Computed values

| compound | symmetry | case | functional | average volume per atom [Å³ per atom] | observed |
|---|---|---|---|---|---|
| Ca3WO6 | R-3 | - | r²SCAN | 13.8 | Ca3WO6 (P21/c): volume 12.91 Å³/atom (diffraction) |
| LaY8Mn7O24 | P-1 | - | r²SCAN+U | 11.9 | - |
| SrRuIn4 | Pmma | - | r²SCAN | 24.4 | - |
| LaY4Pd14 | P-1 | - | r²SCAN | 18.2 | - |
| GeV2MoO10 | P21 | - | r²SCAN+U | 14.6 | - |
| Ba7Cu8ZnSi16O48 | P1 | - | HSE | 13.8 | - |
| MgAl15Hf7AsO40 | Pm | - | r²SCAN0 | 11.0 | - |
| KAuTe | P63/mmc | - | r²SCAN+rVV10 | 30.4 | volume 30.36 Å³/atom (diffraction) |
| AlRhO3 | P63/mmc | - | r²SCAN | 9.8 | - |
| germanium dioxide (GeO2) | Pbca | - | r²SCAN+rVV10 | 9.6 | GeO2 (P42/mnm): volume 9.26 Å³/atom (diffraction) |
| rubidium perrhenate (RbReO4) | Pnma | - | r²SCAN+rVV10 | 17.4 | - |
| HfSnN2 | P-3m1 | treated as non-magnetic | HSE | 15.7 | - |